InCuHf (P-62m, No. 189), +1.5% isotropic strain within the (0001) plane by r2SCAN-L => average volume per atom 18.3 Å³ per atom
Ag2GeSiTe4 (Fmm2, No. 42), ε_[001] = +2%, uniaxial by DFT (r2SCAN) => average volume per atom 31.0 Å³ per atom
Ga4Co3Pt (R3, No. 146) by DFT (PBEsol) => average volume per atom 12.7 Å³ per atom
Co7GeSi6 (P4/mmm) by DFT (PBEsol) => average volume per atom 10.7 Å³ per atom
GaPt3Y4 (Pmm2, No. 25), -2% isotropic strain within the (001) plane by hybrid DFT (HSE06) => average volume per atom 22.1 Å³ per atom
Zr3O (R-3c, No. 167), ε_[11-20] = +1.5%, uniaxial by r2SCAN+SOC => average volume per atom 18.1 Å³ per atom; vs measured: unstrained Zr3O (R-3c): volume = 17.83 Å³/atom (diffraction)
NbW2Mo4 (C2/m), +1.6% uniaxial strain along [001] by PET-MAD-S 1.6 (machine-learned potential) => average volume per atom 16.2 Å³ per atom
C3F5AuClN (P21/m) by HSE06+D3 => average volume per atom 16.7 Å³ per atom
CdZr3Se (Cmcm) by hybrid DFT (HSE06) => average volume per atom 22.2 Å³ per atom
Mg3LuSc2N3O3 (C2/m) by hybrid DFT (HSE06) => average volume per atom 11.0 Å³ per atom
Cu4Zr6HfY (I4mm, No. 107) by MACE-MPA-0 (machine-learned potential) => average volume per atom 19.9 Å³ per atom
HfS2Br2 (C2/m, No. 12) by HSE06+D3 => average volume per atom 26.7 Å³ per atom
MoTa4Hf (Amm2, No. 38) by MACE-MPA-0 (machine-learned potential) => average volume per atom 18.3 Å³ per atom
FeKO3 (Pm-3m, No. 221), all spins aligned parallel by DFT (PBEsol) => average volume per atom 10.8 Å³ per atom
TiBaP2 (Cmcm, No. 63) by SCAN+rVV10 => average volume per atom 24.1 Å³ per atom
GaMn16Ge (C2/m, No. 12) by DFT (r2SCAN) => average volume per atom 10.8 Å³ per atom
ordered Sn0.2Si0.8 (I-4m2, No. 119) by DFT (PBEsol) => average volume per atom 22.5 Å³ per atom
InCoZrMg (F-43m, No. 216) by DFT (PBEsol) => average volume per atom 16.6 Å³ per atom
Y2AuZn (Fm-3m) by DFT (r2SCAN) => average volume per atom 22.9 Å³ per atom
Pd4MgO8 (R-3m, No. 166) by hybrid DFT (HSE06) => average volume per atom 12.4 Å³ per atom
Ca4SbBr5 (C2/m, No. 12) by PET-OMat-S (machine-learned potential) => average volume per atom 34.7 Å³ per atom
Mg2CuAlSe4 (I-4), at 6 GPa by PET-OMAD-S (machine-learned potential) => average volume per atom 21.6 Å³ per atom
Ga3InLa4O12 (P-1, No. 2) by MACE-MPA-0 (machine-learned potential) => average volume per atom 12.8 Å³ per atom
TaBa2O4 (I4/mmm, No. 139), ε_[001] = -0.8%, uniaxial by MACE-MPA-0 (machine-learned potential) => average volume per atom 16.8 Å³ per atom
Al2InP2Sb (Imm2, No. 44) by DFT (PBEsol) => average volume per atom 24.6 Å³ per atom
Zr3Hf5Si8 (Pm) by DFT (PBEsol) => average volume per atom 16.9 Å³ per atom
Ti2MgB6 (P6/mmm, No. 191) by DFT (PBEsol) => average volume per atom 8.7 Å³ per atom
C6H6N2O2Te (P-1, No. 2), +1% isotropic strain within the (001) plane by rVV10 => average volume per atom 11.6 Å³ per atom
Bi3O4I (P4/mmm) by DFT (r2SCAN) => average volume per atom 19.3 Å³ per atom
ZrPbO3 (Amm2, No. 38), ε_[001] = +1.5%, uniaxial by DFT (r2SCAN) => average volume per atom 14.8 Å³ per atom; vs measured: unstrained ZrPbO3 (Amm2): volume = 14.36 Å³/atom (diffraction)
C4H5N3O2 (P1, No. 1), P = 8 GPa by HSE06+D3 => average volume per atom 7.4 Å³ per atom; vs measured: C4H5N3O2 (P1) at ambient pressure: volume = 9.69 Å³/atom (105 K, diffraction)
C36H30N4 (P-1), at 2 GPa by HSE06+D3(BJ) => average volume per atom 8.5 Å³ per atom; vs measured: C36H30N4 (P-1) at ambient pressure: volume = 10.29 Å³/atom (296 K, diffraction)